Calculated properties

Task: estimate the DFT (PBEsol) result for Ba2SnTiO6 in P4/mmm.
Answer: lattice constant a 4.061 Å, lattice constant c 8.081 Å, density 6.693 g/cm³ and mean distance to the nearest neighbour 2.161 Å

Task: estimate the DFT (r2SCAN) result for Y3BiO4Se2 in Amm2 ((010) biaxial strain, ε = -0.5%).
Answer: lattice constant a 5.397 Å, lattice constant b 5.443 Å, lattice constant c 12.04 Å, density 6.547 g/cm³, mean distance to the nearest neighbour 2.429 Å and shortest distance from Y to its first shell of neighbours 2.223 Å

Q: What does DFT (PBE) give for C54 TiSi2 in Fddd (+1% biaxial strain in the (001) plane)?
A: The lattice constant a is 4.854 Å, the lattice constant b is 8.350 Å, the lattice constant c is 8.537 Å, the density is 3.994 g/cm³, the mean distance to the nearest neighbour is 2.545 Å and the shortest distance from Si to its first shell of neighbours is 2.537 Å.
When TiSi2 (Fddd) is measured, a = 4.8, b = 8.268, c = 8.552 Å (diffraction, on the paper's own axes). When unstrained TiSi2 (Fddd) is measured, the density is 4.043 g/cm³.

Task: estimate the DFT (PBE) result for Pb6CdZnSe8 in P2/m ((001) biaxial strain, ε = -1.5%).
Answer: lattice constant a 7.226 Å, lattice constant b 4.284 Å, lattice constant c 14.41 Å, density 7.767 g/cm³, mean distance to the nearest neighbour 2.889 Å and shortest distance from Zn to its first shell of neighbours 2.562 Å

Task: estimate the PBE+U result for Rb2InMnF6 in P-3m1.
Answer: lattice constant a 6.323 Å and lattice constant c 6.000 Å

Task: estimate the DFT (PBEsol) result for InAl3As4 in Cm (-2% uniaxial strain along [001]).
Answer: lattice constant a 13.61 Å, lattice constant b 4.118 Å, lattice constant c 6.934 Å, density 4.305 g/cm³, mean distance to the nearest neighbour 2.465 Å and shortest distance from In to its first shell of neighbours 2.584 Å

Task: estimate the DFT (LDA) result for AlInO3 in R3c (-4.5% uniaxial strain along [11-20]).
Answer: lattice constant a 5.116 Å, lattice constant c 13.35 Å, density 6.464 g/cm³, mean distance to the nearest neighbour 1.894 Å, shortest distance from O to its first shell of neighbours 1.832 Å and longest distance from O to its first shell of neighbours 2.294 Å

Task: estimate the DFT (r2SCAN) result for Fe7Ru in P-6m2 (P = 4 GPa) (remark: doubtful).
Answer: lattice constant a 4.936 Å, lattice constant c 3.886 Å, density 9.963 g/cm³, mean distance to the nearest neighbour 2.395 Å, shortest distance from Fe to its first shell of neighbours 2.374 Å and longest distance from Fe to its first shell of neighbours 2.563 Å

Q: What does DFT (PBEsol) give for PtNi3Ge2Si2 in Pm (uniaxial [010] strain of +0.5%)?
A: The lattice constant a is 5.311 Å, the lattice constant b is 3.460 Å, the lattice constant c is 11.57 Å, the density is 8.948 g/cm³, the mean distance to the nearest neighbour is 2.329 Å and the shortest distance from Ge to its first shell of neighbours is 2.306 Å.

Task: estimate the r2SCAN+rVV10 result for Pb2SSe in Amm2.
Answer: lattice constant a 4.358 Å, lattice constant b 4.213 Å, lattice constant c 11.86 Å, density 8.015 g/cm³ and mean distance to the nearest neighbour 2.748 Å

Task: estimate the DFT (PBE) result for Cd3ZnS2Se2 in Pm (uniaxial [010] strain of +0.75%).
Answer: lattice constant a 6.894 Å, lattice constant b 4.215 Å, lattice constant c 7.257 Å, density 4.920 g/cm³, mean distance to the nearest neighbour 2.515 Å and shortest distance from Se to its first shell of neighbours 2.496 Å

Q: What does DFT (PBE) give for B27 FeB?
A: The lattice constant a is 5.412 Å, the lattice constant b is 2.945 Å, the lattice constant c is 3.995 Å, the density is 6.952 g/cm³, the mean distance to the nearest neighbour is 1.965 Å and the shortest distance from B to its first shell of neighbours is 1.792 Å.
As measured, it has a = 5.51, b = 2.95, c = 4.06 Å (powder, room-temperature XRD, on the paper's own axes) and a density of 6.75 g/cm³.

Task: estimate the rev-vdW-DF2 result for Sn2Si4C3Ge3 in P3m1 (+1.2% biaxial strain in the (0001) plane).
Answer: lattice constant a 3.427 Å, lattice constant c 21.04 Å, density 4.683 g/cm³, mean distance to the nearest neighbour 2.172 Å, longest distance from Ge to its first shell of neighbours 2.452 Å and strain normal to the (0001) plane -0.415 %

Task: estimate the DFT (r2SCAN) result for α-Pb3V2O8 in C2.
Answer: lattice constant a 9.414 Å, lattice constant b 6.279 Å, lattice constant c 7.484 Å, density 7.136 g/cm³, mean distance to the nearest neighbour 1.878 Å and β of the conventional cell 116.4 °
When it is measured, a = 9.348 Å (diffraction, on the paper's own axes).

Task: estimate the DFT (PBE) result for In2WO6 in P4_2/mnm ((001) biaxial strain, ε = +1%).
Answer: lattice constant a 4.926 Å, lattice constant c 9.585 Å, density 7.275 g/cm³, mean distance to the nearest neighbour 1.995 Å, shortest distance from W to its first shell of neighbours 1.932 Å and longest distance from W to its first shell of neighbours 1.963 Å

Q: What does DFT (PBEsol) give for PdNiGeSi in Pm ((001) biaxial strain, ε = +1.5%)?
A: The lattice constant a is 5.553 Å, the lattice constant b is 3.488 Å, the lattice constant c is 5.821 Å, the density is 7.830 g/cm³, the mean distance to the nearest neighbour is 2.375 Å and the shortest distance from Ni to its first shell of neighbours is 2.377 Å.

Task: estimate the DFT (PBE) result for AlNbO4 in Imm2 ((001) biaxial strain, ε = +1%).
Answer: lattice constant a 3.859 Å, lattice constant b 6.090 Å, lattice constant c 8.719 Å, density 2.980 g/cm³, mean distance to the nearest neighbour 1.841 Å and shortest distance from Al to its first shell of neighbours 1.794 Å

Q: What does DFT (PBEsol) give for CsBe2BO3F2 in R32?
A: The lattice constant a is 4.466 Å, the lattice constant c is 21.18 Å, the density is 3.374 g/cm³ and the mean distance to the nearest neighbour is 1.625 Å.
In the lab, it shows a = 4.457, c = 21.31 Å (293 K, diffraction).

Q: What does DFT (PBEsol) give for AgLi3H8N4 in I-4 ((001) biaxial strain, ε = -1.5%)?
A: The lattice constant a is 4.802 Å, the lattice constant c is 11.20 Å, the density is 2.479 g/cm³, the mean distance to the nearest neighbour is 1.306 Å, the shortest distance from Ag to its first shell of neighbours is 2.386 Å and the longest distance from Ag to its first shell of neighbours is 2.724 Å.

Task: estimate the DFT (PBEsol) result for Sr6CN2Te in P4/mmm.
Answer: lattice constant a 5.010 Å, lattice constant c 10.09 Å, density 4.548 g/cm³, mean distance to the nearest neighbour 2.705 Å, shortest distance from Sr to its first shell of neighbours 2.508 Å and longest distance from Sr to its first shell of neighbours 2.536 Å

Task: estimate the PBE+U result for Li2AgCrF6 in P2_1/c.
Answer: lattice constant a 5.445 Å, lattice constant b 5.317 Å, lattice constant c 9.877 Å and β of the conventional cell 120.9 °

Task: estimate the DFT (PBE) result for Pb2HfTiO6 in Pmm2 ((001) biaxial strain, ε = +1.6%).
Answer: lattice constant a 4.119 Å, lattice constant b 8.140 Å, lattice constant c 4.195 Å, density 8.699 g/cm³, mean distance to the nearest neighbour 2.065 Å and shortest distance from Pb to its first shell of neighbours 2.504 Å

Task: estimate the DFT (r2SCAN) result for Ta2W2Mo3 in C2/m ((001) biaxial strain, ε = -0.8%).
Answer: lattice constant a 18.17 Å, lattice constant b 4.481 Å, lattice constant c 2.806 Å, density 14.87 g/cm³, mean distance to the nearest neighbour 2.732 Å and shortest distance from Ta to its first shell of neighbours 2.730 Å

Q: What does DFT (PBE) give for NiZnInSb in P3m1 (+0.5% biaxial strain in the (0001) plane)?
A: The lattice constant a is 4.264 Å, the lattice constant c is 5.067 Å, the density is 7.508 g/cm³, the mean distance to the nearest neighbour is 2.602 Å, the shortest distance from In to its first shell of neighbours is 2.686 Å and the longest distance from In to its first shell of neighbours is 2.863 Å.